optB86b-vdW gives zircon-type yttrium orthovanadate a volume of 13.3 Å³ per atom. When YVO4 (I41/amd) is measured, the volume is 13.28 Å³/atom (diffraction). HSE06 predicts that KBiSe2 (R-3m) has a volume of 30.5 Å³ per atom. Experiment gives it a volume of 30.22 Å³/atom (298 K, diffraction). r²SCAN predicts that demicheleite-(I) (bismuth sulfide iodide) (Pnma, #62) has a volume of 32.8 Å³ per atom. Measurements on it find a volume of 29.62 Å³/atom (diffraction). AM05 predicts that LiV3O8 (lithium trivanadate) (P2_1/m, #11) has a volume of 11.5 Å³ per atom. As measured, LiV3O8 (P21/m) has a volume of 11.48 Å³/atom (diffraction). LAK gives B2 ZrCo (Pm-3m) a volume of 17.7 Å³ per atom. Measurements on it find a volume of 16.09 Å³/atom (diffraction). PBEsol gives CdCl2-type cobalt(II) chloride a volume of 20.4 Å³ per atom. In experiments on it, the volume is 21.09 Å³/atom (diffraction). LAK predicts that Al4B14Ba6O33 (P-1, #2) has a volume of 12.7 Å³ per atom. When it is measured, the volume is 12.44 Å³/atom (290 K, diffraction). r2SCAN0 predicts that Ag2WO4 (Pnn2) has a volume of 13.8 Å³ per atom.